| compound | symmetry | system | functional | remark | theoretical width of the largest electronic gap close to EF [eV] | theoretical ε(lowest unoccupied) − ε(highest occupied) [eV] | experimental value |
|---|---|---|---|---|---|---|---|
| gamma-Ge4O9Pb | - | substitutional indium impurity at the germanium site (site 3 of 3), 1-in-8 replacement | LDA | - | 3.188 | 0.000 | - |
| GaInN2 | Amm2 | - | PBEsol | - | 0.311 | 0.311 | In0.5Ga0.5N (alloy, wurtzite, P63mc): band gap = 1.75 eV (film, 295 K, optical absorption) |
| AlF4Tl | C2/c | - | HSE06 | - | 5.508 | 5.508 | - |
| ilmenite-type O3TiZn | R-3 | substitutional germanium impurity at the oxygen site, 1-in-24 replacement | HSE06 | doubtful: the cells may differ in a second way, such as a distortion that only some of them made, so their differences needn't come from the stated change | 2.362 | 1.648 | undoped O3TiZn (R-3): band gap = 3.1 eV |
| Ba2Cu2HfS5 | C2/m | - | vdW-DF3-opt2 | - | 0.205 | 0.205 | - |
| Br2Cl2In2Pb | P-1 | - | DD-RSH-CAM | - | 3.059 | 3.059 | - |
| monoclinic AlNbO4 | - | - | HSE12s | - | 5.490 | 5.490 | - |
| Ge4S2SeTe | Cc | - | HSE06 | - | 1.262 | 1.262 | - |
| beta-BeH2O2 | - | - | HSE06 | - | 7.488 | 7.488 | - |
| S3SeSn2 | C2 | substitutional antimony impurity at the sulfur site (site 2 of 2), 1-in-18 replacement | TASK | - | 1.769 | 1.769 | - |
| NaCaClBr2 | Cmcm | neutral Na-on-Ca antisite, 30-atom cell | PBEsol | doubtful: the moment doesn't fit the electron count, so bands are partly filled on this k-mesh | 4.155 | 0.000 | - |
| AlCuSSe | Cc | substitutional arsenic impurity at the sulfur site, 1-in-10 replacement | HSE06 | - | 2.267 | 0.000 | - |